Calculated properties

Q: What does r2SCAN give for MgHgBeS3 [Imm2, #44] (under biaxial strain of -3% in the (001) plane)?
A: The min. optical phonon freq. at Γ (imag. as negative) is 26.19 cm^-1.

Task: estimate the mTASK result for MgV2O6 [C2/m, #12] (uniaxially strained by -3.6% along [100]) (remark: doubtful: a label or description may not fit the structure that was computed).
Answer: theoretical band-gap energy 3.61 eV

Task: estimate the HSE06 result for GeC [P42/mnm, #136].
Answer: theoretical band-gap energy 3.02 eV

Q: What does PBEsol give for YAu2Sn [I4/mmm, #139]?
A: The average volume per atom is 20.8 Å3/atom.

Q: What does r2SCAN give for In2AlBAs4 [Amm2]?
A: The min. optical phonon freq. at Γ (imag. as negative) is 48.15 cm^-1.

Task: estimate the r2SCAN result for La2ZnHgHf2As6 [Pm, #6].
Answer: mean interatomic distance between zinc and its 6 nearest neighbouring atoms 2.719 Å and mean interatomic distance between mercury and its 6 nearest neighbouring atoms 2.750 Å

Task: estimate the HLE16 result for Mg2ZrO4 [Imma, #74].
Answer: direction-averaged optical dielectric constant 3.215 and orientationally averaged refractive index in the long-wavelength limit 1.793

Q: What does HSE03 give for tetrataenite (NiFe) (under biaxial strain of +1.5% in the (110) plane, other dimensions fixed) (remark: without LO-TO splitting)?
A: The highest-frequency Γ mode without LO–TO splitting is 247 cm^-1.

Q: What does LDA give for NiPt2Fe [P4/mmm, #123]?
A: The theoretical band-gap energy is 0.00 eV.

Task: estimate the PBEsol result for TiNiCo4 [F-43m].
Answer: enthalpy of formation -0.12 eV atom⁻¹

Task: estimate the rVV10 result for W2SeS2Te [P1] (remark: doubtful: it relaxed to a cell whose proportions differ from the given one's by over 8%).
Answer: theoretical band-gap energy 0.78 eV

Task: estimate the PBEsol result for TaAuPtNi [I-4m2, #119] (with the lattice vectors of TaIrPtNi).
Answer: electronic DOS in a window of about ±0.2 eV centered on the Fermi energy 0.840 states/eV per atom, average Fermi velocity 2.281 10⁵ m/s, largest local spin magnetic moment μ_spin 0.000 μ_B, direction-averaged Drude plasma frequency 3.192 eV, bare in-plane plasma frequency ωp,ab 3.370 eV and ωp ∥ c 2.803 eV

Q: What does r2SCAN give for LaCoNiB2 [I-4m2, #119]?
A: The calculated density is 7.000 g/cm³, the mean nearest-neighbour distance is 2.200 Å, the a-axis lattice constant is 3.516 Å, the lattice parameter c is 10.68 Å and the average La-site bond length (16 nearest neighbors) is 3.112 Å.

In the lab, unstrained MnAlF5 (phase not stated) shows an ordered moment of 4.05 μB (for Mn, 1.2 K).
Task: estimate the r2SCAN+rVV10 result for MnAlF5 [Immm] (+1.6% biaxial strain in the (100) plane).
Answer: largest local spin magnetic moment μ_spin 4.397 μ_B, energy difference ΔE with respect to the unstrained lattice 4.566 meV per atom and mean in-plane stress σ∥ (positive = tensile) 3.678 GPa

Q: What does DD-RSH-CAM give for Li2GeSe3 [Imm2, #44] (under biaxial strain of +2% in the (001) plane, other dimensions fixed)?
A: The theoretical minimum direct band gap is 2.181 eV.

Task: estimate the HSE12s result for Ag2ZnGeS3Se [Cm].
Answer: average volume per atom 22.6 Å3/atom

Task: estimate the HSE06 result for Ba2SeH2 [P-3m1, #164].
Answer: effective mass of electrons 0.64 m₀

Task: estimate the r2SCAN+D3(BJ) result for AgAuAl2O4 [P-6m2, #187].
Answer: theoretical minimum direct band gap 2.193 eV

Task: estimate the rVV10 result for Ti3Te2 [I4/mmm, #139].
Answer: enthalpy of formation -0.48 eV atom⁻¹

Task: estimate the HSE12s result for Ti2Ag [I4/mmm, #139] (uniaxially strained by -1% along [001]).
Answer: electronic DOS in a window of about ±0.2 eV centered on the Fermi energy 0.380 states/eV per atom, average Fermi velocity 5.144 10⁵ m/s, energy difference ΔE with respect to the unstrained lattice 0.353 meV per atom and axial stress under uniaxial loading (tensile positive) -0.504 GPa

Q: What does SevenNet-l3i5 (machine-learned potential) give for ScLuO3 [P-6m2, #187]?
A: The min. optical phonon freq. at Γ (imag. as negative) is 135.5 cm^-1.

Task: estimate the MACE-MPA-0 (machine-learned potential) result for Cr3Cu2 [I4/mmm] (at 4 GPa) (remark: doubtful: it relaxed to a cell whose proportions differ from the given one's by over 8%).
Answer: min. optical phonon freq. at Γ (imag. as negative) 109.0 cm^-1

Task: estimate the r2SCAN+D3(BJ)-ATM result for Cd3ZnSeTe3 [R3m] (-1.5% biaxial strain in the (10-10) plane).
Answer: energy difference ΔE with respect to the unstrained lattice 3.209 meV per atom and mean in-plane stress σ∥ (positive = tensile) -1.093 GPa

In experiments on NiSi (Pnma), the highest zone-centre phonon is 398 cm⁻¹ (film, Raman scattering at room temperature).
Task: estimate the LDA result for NiSi [Pmmn, #59] (shear strain of +1.5% between the [010] and [100] directions) (remark: without LO-TO splitting).
Answer: highest-frequency Γ mode without LO–TO splitting 433 cm^-1

Task: estimate the PBEsol result for ZnSiF6 [R-3, #148].
Answer: εs 6.0

Q: What does HSE06 give for Sr2Ir2GaGe [P4mm] (remark: without LO-TO splitting)?
A: The highest-frequency Γ mode without LO–TO splitting is 235 cm^-1.

Q: What does r2SCAN give for ZrPt6Si4 [P-6m2, #187] (with the lattice vectors of ZrNi6Si4)?
A: The mean nearest-neighbour distance is 2.267 Å and the avg. 1NN shell distance (Pt site) is 2.461 Å.

Q: What does HSE06 give for In2GaNAs2 [P3m1, #156]?
A: The electronic DOS in a window of about ±0.2 eV centered on the Fermi energy is 0.061 states/eV per atom, the Voigt–Reuss–Hill shear modulus is 34.29 GPa, the aggregate Young's modulus Y (VRH) is 89.54 GPa, the elastic stiffness coefficient c11 is 123.7 GPa, the elastic stiffness coefficient c12 is 52.51 GPa and the elastic stiffness coefficient c13 is 44.29 GPa.

Q: What does PBEsol give for Cu2Ni [Cmcm, #63]?
A: The electron-phonon mass enhancement parameter λ is 0.066 and the electron mean free path at 300 K is 40.69 nm.

As measured, unstrained HfO2 (phase not stated) has a refractive index of 1.95 (infrared).
Task: estimate the r2SCAN result for t-HfO2 (uniaxially strained by -1% along [110]).
Answer: orientationally averaged refractive index in the long-wavelength limit 2.174

Q: What does r2SCAN give for Ti3Rh2Pt [P4/mmm, #123] (with the lattice vectors of Sc3Rh2Pt)?
A: The mean nearest-neighbour distance is 2.792 Å and the average Ti-site bond length (8 nearest neighbors) is 2.803 Å.

Task: estimate the PBEsol result for TiVPd2Si4 [P4/mmm, #123].
Answer: electronic DOS in a window of about ±0.2 eV centered on the Fermi energy 0.610 states/eV per atom